Computed values

formula; symmetry; case; theory; result; lab value
MgCu2GeTe4; #82; -; GGA-PBEsol; "shear modulus (VRH average) 19.00 GPa; polycrystalline Young's modulus (Hill) 50.68 GPa; second-order elastic constant C11 66.97 GPa; second-order elastic constant C12 42.26 GPa; second-order elastic constant C13 42.57 GPa; second-order elastic constant C33 68.10 GPa"; -
TiNb3C2N2; #25; on the lattice of Nb3VC2N2; HSE12+SOC; calculated bandgap 0.00 eV; -
CuCrTe4; #10; -; PBEsol+DMFT; "largest persistent d-electron local moment in the paramagnet 3.376 Bohr magnetons; maximum short-time (τ = 0) d-shell moment 3.594 Bohr magnetons"; -
NbAlCa2O6; #87; -; HSE; lowest zone-center optical phonon frequency (negative if imaginary) -103.0 cm-1; -
TiHfCSi; #31; -; r²SCAN; calculated bandgap 0.00 eV; -
AlIn4PAs4; #44; -; SOGGA11; calculated bandgap 0.36 eV; -
WRu2Zn; P4/mmm; -; PET-OMat-S (machine-learned potential); "second-order elastic constant C44 104.6 GPa; polycrystalline Poisson's ratio ν (Hill average) 0.320; vL (polycrystal) 5.102 km s⁻¹; shear sound speed (polycrystalline) 2.624 km s⁻¹; Debye temperature ΘD from the average sound velocity 359.2 K"; -
YNb2B6; P6/mmm; -; OFR2; V/N 9.9 Å3/atom; -
CuCo2MnN; #123; -; PET-OMat-S (machine-learned potential); "shear modulus (VRH average) 89.19 GPa; polycrystalline Young's modulus (Hill) 219.2 GPa; second-order elastic constant C11 316.6 GPa; second-order elastic constant C12 84.27 GPa; second-order elastic constant C13 40.53 GPa; second-order elastic constant C33 262.0 GPa"; -
Al2ZnTa; #119; on the lattice of WZnAl2; HSE; "density of states within about 0.2 eV of the Fermi energy 0.269 states/eV per atom; average Fermi velocity 6.792 10⁵ m/s"; -
Sn3SrSe4; #65; -; GGA-PBEsol; lowest zone-center optical phonon frequency (negative if imaginary) -33.84 cm-1; -
HfAs; #160; -; DFT-LDA; density of states within about 0.2 eV of the Fermi energy 0.208 states/eV per atom; -
Rb4H4TeS3; #8; -; HSE; calculated smallest direct gap 2.252 eV; -
chalcopyrite CuAlSe2; I-42d; +2.25% uniaxial strain along [110], other dimensions held; DFT-LDA; calculated smallest direct gap 0.896 eV; unstrained CuAlSe2 (I-42d): band gap = 2.65 eV
Ag5Si; Amm2; -; GGA-PBEsol; "lattice constant a 4.586 Å; lattice constant b 8.555 Å; unit-cell edge length c 4.966 Å; D_calc 9.673 g/cm³; mean nearest-neighbour distance 2.801 Å; mean Si–neighbor distance (12 nearest neighbors) 2.830 Å"; -
ScI3; #148; +1.5% biaxial strain in the (0001) plane; rVV10; "energy relative to the unstrained structure 2.181 meV/atom; mean in-plane stress (negative in compression) 0.595 GPa"; -